Compound & Symmetry & Case & Method & Average volume per atom [Å^3/atom] & expt. \\
\hline
Ru2SrPbO6 & Fm-3m, No. 225 & - & DFT-PBEsol & 12.1 & - \\
TiBi2SrO6 & R32, No. 155 & - & DFT-PBEsol & 16.1 & - \\
ZrTiGe2 & Cmmm & - & PET-OMAD-S (machine-learned potential) & 17.1 & - \\
ZnCdMgO3 & P-3m1, No. 164 & (11-20) biaxial strain, ε = -1% & DFT-PBEsol & 10.5 & - \\
ordered Hf0.5Zr0.5O2 & Pc, No. 7 & +2.25% uniaxial deformation along [001] & DFT-PBEsol & 11.6 & - \\
Ag2La & P6/mmm, No. 191 & - & WC & 23.4 & - \\
PbGeO3 & Cm, No. 8 & +1% uniaxial deformation along [100] & DFT (LDA) & 14.4 & unstrained PbGeO3 (R-3): volume = 17.08 Å³/atom (293 K, diffraction) \\
Cd2Cs2Br3F3 & R-3m, No. 166 & - & SevenNet-0 (machine-learned potential) & 26.9 & - \\
wurtzite MgS & P6_3mc, No. 186 & (0001) biaxial strain, ε = +0.8% & DFT-PBEsol & 22.7 & unstrained MgS (Fm-3m): volume = 17.61 Å³/atom (diffraction) \\
ordered Ge0.25Si0.75O2 & P-4, No. 81 & - & PW91 & 14.6 & - \\
CsCl-type CsI & - & P = 2 GPa & DFT (r2SCAN) & 43.6 & CsI (Pm-3m) at ambient pressure: volume = 47.62 Å³/atom (diffraction) \\
YF3 & Pm-3m, No. 221 & - & DFT (LDA) & 19.7 & YF3 (Pnma): volume = 11.96 Å³/atom (diffraction) \\